DFT results

When LiBr (Fm-3m) is measured, the density is 3.47 g/cm³ (given as specific gravity). Calculations on B2 LiBr with DFT-PBEsol yield a density of 3.472 g cm⁻³, an average nearest-neighbour interatomic distance of 2.999 Å, a lattice constant a of 3.463 Å and a shortest Li nearest-neighbor distance of 2.999 Å.
Calculations on Re₂MoO₉ [P4/mmm, tetragonal] with DFT (LDA) yield a volume of 13.2 Å^3/atom.
Calculations on ordered HgS₀.₂₅Se₀.₂₅Te₀.₅ [P3m1, trigonal] with DFT (LDA) yield a volume of 30.6 Å^3/atom.
In experiments on unstrained Rb2PtF6 (P-3m1), the refractive index is 1.542 (powder, at 589 nm, in the basal plane, grain immersion in white light). With DFT-r2SCAN, we obtain for Rb₂PtF₆ [P3̄m1, trigonal] (+2.25% shear strain between [11-20] and [1-100]) a lowest ω_opt(Γ) (< 0 if imaginary) of 75.77 cm-1, a mean electronic dielectric constant ε∞ of 2.370 and a static refractive index n(0) averaged over directions of 1.540.
With LAK, we obtain for ZrSiCSn [P3m1, trigonal] (remark: doubtful: the cell's symmetry or starting geometry may have kept it from a lower structure) an electronic density of states near the Fermi level (within about 0.2 eV) of 0.467 states/eV per atom.
Calculations on TiNbRu₄NiAl₃ [Amm2, orthorhombic] with DFT-PBEsol yield an electronic density of states near the Fermi level (within about 0.2 eV) of 0.422 states/eV per atom.
Calculations on Cd₄Hg₂SSe₅ [P3m1, trigonal] with DFT-r2SCAN (remark: doubtful: the gap is so narrow that the bands may be inverted) yield a CBM effective mass of 0.04 m_0.
Calculations on Hf3ZrS7Se [Cm] (+1.2% uniaxial strain along [010]) with PET-OMat-S+D3(BJ) (machine-learned potential) yield a strain energy Es of 1.241 meV atom⁻¹ and a uniaxial tensile stress (negative in compression) of 1.480 GPa.
With GLLB-SC, we obtain for alpha-Si3N4 [P31c] (-1.5% uniaxial strain along [0001]) (remark: doubtful) a directional harmonic mean hole mass ⟨1/mh*⟩⁻¹ of 1.418 m_0.
Calculations on Co2Te3 [R-3] with DFT-r2SCAN yield an electronic density of states near the Fermi level (within about 0.2 eV) of 0.344 states/eV per atom, a DOS spin polarization near EF of 3.63 % and a maximum site-projected spin moment of 1.681 μB.
With GFN1-xTB (tight binding), we obtain for ordered Ge₀.₂₅Si₀.₇₅ [P3m1, trigonal] (-2% biaxial strain in the (10-10) plane) (remark: doubtful: the gap is so narrow that the bands may be crossed or inverted) a computed smallest valence-to-conduction band gap at the same k-point of 0.528 eV.
With DFT-PBE, we obtain for La₄TeS₃O₄ [Cm, monoclinic] (+0.5% biaxial strain in the (100) plane) a strain energy Es of 0.344 meV atom⁻¹ and a mean in-plane normal stress in the tension-positive convention of 0.636 GPa.
Calculations on LaTi₂BiO₆ [R32, rhombohedral] (-0.8% biaxial strain in the (0001) plane) with DFT-r2SCAN yield a computed band-gap energy of 0.00 eV.
With DFT-r2SCAN, we obtain for TiZn [Pm-3m] (at 9 GPa) a volume of 14.3 Å^3/atom.
Calculations on ordered Mg₀.₅Zn₀.₅Ag₃ [P4/mmm, tetragonal] with DFT-r2SCAN yield a heat of formation of -0.07 eV atom⁻¹.
Calculations on LaMnO3 [R-3c] (no spin) with DFT-r2SCAN (remark: doubtful: it includes the strain energy of another functional's geometry) yield an energy relative to the FM-initialized state of 1949 meV per Mn atom.
In the lab, GaAs (F-43m) shows a volume of 22.59 Å³/atom (diffraction). With GFN1-xTB (tight binding), we obtain for zinc-blende GaAs a volume of 24.1 Å^3/atom.
Calculations on RbKO [P4/nmm, tetragonal] with DFT-PBEsol (remark: doubtful) yield a directional harmonic mean hole mass ⟨1/mh*⟩⁻¹ of 3.463 m_0.
Measurements on Mn3ZnC (perovskite, Pm-3m) find a = 3.93 Å. With DFT-PBE, we obtain for antiperovskite Mn3ZnC [Pm-3m] (spins ferromagnetic) a lattice constant a of 3.873 Å, a density of 6.923 g cm⁻³ and an average nearest-neighbour interatomic distance of 2.097 Å.
Calculations on HfTaNb2Si4 [Pmmm] (at 20 GPa) with PW91 yield an electronic density of states near the Fermi level (within about 0.2 eV) of 0.451 states/eV per atom.
Calculations on KC [I41/acd] with DFT-PBEsol yield a computed smallest valence-to-conduction band gap at the same k-point of 3.238 eV.
Calculations on Li₂AuSn [F4̄3m, cubic] (at 5 GPa) with DFT-PBE (remark: without LO-TO splitting) yield a highest phonon wavenumber at q = 0 (without LO–TO splitting) of 363 cm-1.
Calculations on ordered Ga₀.₅Al₀.₅P [P4̄m2, tetragonal] (+2.4% biaxial strain in the (110) plane) with PW91 yield a strain energy Es of 9.354 meV atom⁻¹ and a mean in-plane normal stress in the tension-positive convention of 2.921 GPa.
Calculations on a two-dimensional crystal of CrGaS₂Cl₂ (on the lattice of CrGaS2Br2) with RPBE yield a magnetic moment per atom of 0.50 μB/atom.
With HSE06@PBE, we obtain for CuAu-I Ga₀.₅Al₀.₅As a computed band-gap energy of 1.57 eV.
Calculations on Pb2ZrTiO6 [P4mm] with PBE+U (remark: doubtful: it includes the strain energy of another functional's geometry) yield a relative energy vs. the Pmm2 polymorph of -6.83 meV atom⁻¹.
Experimentally, LiTaO3 (R3c) has a band gap of 4.64 eV (optical absorption edge). Calculations on ilmenite-type LiTaO₃ [R3̄, rhombohedral] with HSE06@PBE yield a computed band-gap energy of 6.21 eV.
Calculations on PbSrSn2O6 [P4/mmm] with DFT (LDA) yield a heat of formation of -2.09 eV atom⁻¹.
Calculations on Si3C [P3m1] with GFN1-xTB (tight binding) yield an electronic density of states near the Fermi level (within about 0.2 eV) of 0.047 states/eV per atom.
With MACE-MPA-0 (machine-learned potential), we obtain for Ti₃Nb₃Al₂C₄ [P3̄m1, trigonal] (+3% biaxial strain in the (0001) plane) a volume of 13.6 Å^3/atom.
Calculations on ordered In₁.₅Ga₀.₅O₃ [R3, rhombohedral] with PBE+D3(BJ) yield a CBM effective mass of 0.16 m_0.
Calculations on TiTaNbC₃ [I4mm, tetragonal] (-1% uniaxial strain along [110]) with MACE-MPA-0 (machine-learned potential) yield a volume of 10.9 Å^3/atom.